DFT results

According to MACE-MPA-0 (machine-learned potential), Hf3Zr4Sn intermetallic (Pmm2, orthorhombic) (ε_[001] = +3%, uniaxial) has a volume of 22.9 Å³/atom.

At the r2SCAN meta-GGA level, ZnPb3S3Se (Pm, monoclinic) shows a mean electron effective mass of 0.62 m_e.

At the DFT (PBE) level, Ga4P2AsSb (Pmm2, orthorhombic) shows a shear modulus (Hill average) of 41.17 GPa, a Young's modulus (Hill average) of 101.3 GPa, a Poisson's ratio (Hill average) of 0.230, a Vickers hardness (empirical estimate) of 6.216 GPa and a longitudinal speed of sound in a polycrystal of 4.988 km/s.

At the DFT (PBEsol) level, YPaO4 (yttrium protactinium oxide) (I41/amd, tetragonal) (biaxially strained by +1.5% in the (001) plane) shows a volume of 12.9 Å³/atom.

According to HSE06 hybrid DFT, an atomically thin sheet of Ge2SSe (both in-plane lattice constants changed by +1%) has a calculated band gap of 1.60 eV.

According to rigid-ion Morse (force field), cubic SnSrO3 (under 10 GPa) has a volume of 12.7 Å³/atom. In the lab, SnSrO3 (Pnma) at ambient pressure shows a volume of 13.07 Å³/atom (diffraction).

According to vdW-DF2, WNbO4 (tungsten niobium oxide) (P-6m2, hexagonal) has a density of states within about 0.2 eV of the Fermi level of 0.428 states/eV per atom.

According to PET-OMat-S (machine-learned potential), Ni3ZnO4 (nickel zinc oxide) (Pm-3n, cubic) has a volume of 9.9 Å³/atom.

According to DFT-LDA, Sr3PbTi2O9 (P-3m1) has a calculated smallest direct gap of 2.785 eV.

At the DFT (PBEsol) level, CuPt-ordered GaInAs2 shows a volume of 25.5 Å³/atom.

At the MACE-MPA-0 (machine-learned potential) level, Li5TaSe5 (lithium tantalum selenide) (C2/m, monoclinic) shows a formation energy of -1.01 eV/atom.

According to DFT (PBE), NiCu3Al3 intermetallic (Cm, monoclinic) has a density of states within about 0.2 eV of the Fermi level of 0.239 states/eV per atom.

According to PBE+D3(BJ), AlB5N6 (Amm2, orthorhombic) (under 4.5 GPa) (remark: doubtful) has a hole mass (harmonic mean over directions) of 1.129 m_e.

At the r2SCAN meta-GGA level, an atomically thin sheet of Sn2TiS3Se3 (remark: doubtful) shows an electron affinity of 6.01 eV.

At the r2SCAN meta-GGA level, InLiO (indium lithium oxide) (P4/mmm, tetragonal) shows a volume of 13.4 Å³/atom.

According to r2SCAN meta-GGA, Zr4Al3C6 (P63/mmc) (+3% uniaxial strain along [0001]) has a mean transverse strain of -0.477 %.

According to SCAN, MgCdZn2Te4 (P-4m2) has a hole mass (harmonic mean over directions) of 0.259 m_e.

At the DFT (PBE) level, Al3PAs2 (P3m1, trigonal) (using the Ga3PAs2 cell parameters) shows a mean distance to the nearest neighbour of 2.434 Å and a mean distance from the Al site to its 4 nearest neighbours of 2.453 Å.

According to DFT (PBEsol), Mn3Ba2As2O2 (I-4m2, tetragonal) has a net magnetic moment of 0.48 μB/atom.

According to DFT (PBE), Ga5As3Sb2 (Cm, monoclinic) (biaxially strained by -0.75% in the (001) plane) has a volume of 26.0 Å³/atom.

At the SevenNet-l3i5 (machine-learned potential) level, WMoN2 (tungsten molybdenum nitride) (Pmma, orthorhombic) (ε_[010] = +3%, uniaxial) shows an energy relative to the unstrained cell of 8.628 meV/atom and a uniaxial stress, positive in tension of 8.602 GPa.

At the PET-OMAD-S (machine-learned potential) level, TiSiC2 (P3m1) shows a formation energy of -0.12 eV/atom.

At the DFT (PBEsol) level, Ag5PS4I2 (Amm2, orthorhombic) (biaxially strained by -1% in the (001) plane) shows a lattice constant a of 7.360 Å, a lattice constant b of 11.10 Å, a lattice constant c of 6.735 Å, a density of 5.750 g/cm³, a mean distance to the nearest neighbour of 2.359 Å and a shortest distance from I to its first shell of neighbours of 2.791 Å.

According to DFT (PBEsol), TiMo3Ge8 (Pm) (-1% uniaxial strain along [100]) has a volume of 15.6 Å³/atom.

According to PBEsol+D3, KLiSO4 (P63) has a volume of 13.8 Å³/atom. When it is measured, the volume is 14.12 Å³/atom (diffraction).

At the PBE+SOC level, wurtzite BeTe (ε_[11-20] = -0.75%, uniaxial) shows an energy relative to the unstrained cell of 0.524 meV/atom and a uniaxial stress, positive in tension of -0.981 GPa.

At the rVV10 level, AlGaB2As4 (Pmm2, orthorhombic) shows a mean electron effective mass of 0.15 m_e.

At the r2SCAN meta-GGA level, RbOH (P21/m, monoclinic) (biaxially strained by +1.6% in the (001) plane) shows a calculated smallest direct gap of 3.617 eV.

At the DFT (PBEsol) level, LiMnAs (lithium manganese arsenide) (P4/nmm, tetragonal) shows a bulk modulus of 45 GPa.

At the DFT (PBE) level, PdInAl (F-43m) shows a volume of 20.1 Å³/atom.

According to DFT (PBE), orthorhombic tridymite (SiO2) (C2221, orthorhombic) has a volume of 15.6 Å³/atom. In experiments on it, the volume is 15.08 Å³/atom (diffraction).

According to DFT (PBEsol), ScIn2AlO6 (R3) has a lattice constant a of 5.276 Å, a lattice constant c of 14.05 Å, a density of 5.846 g/cm³, a mean distance to the nearest neighbour of 1.990 Å, a shortest distance from In to its first shell of neighbours of 2.101 Å and a longest distance from In to its first shell of neighbours of 2.275 Å.